Experimentally, unstrained BiSrO3 (P21/c) has a volume of 15.38 Å³/atom (diffraction). Calculations on BiSrO3 (space group P21/c) (ε_biax = +3% in the (010) plane) with PET-OMAD-S (machine-learned potential) yield a volume of 16 Å³ per atom.
Experiment gives RhNb (P4/mmm) a volume of 15.38 Å³/atom (diffraction). With SOGGA, we obtain for RhNb (space group Pmma) a volume of 15 Å³ per atom.
Calculations on ScNa2SbTe4 (space group P2/m) with PET-OMat-S (machine-learned potential) yield a volume of 31 Å³ per atom.
Calculations on Li7Rh (space group Fm-3m) with DFT-HSE06 yield a volume of 15 Å³ per atom.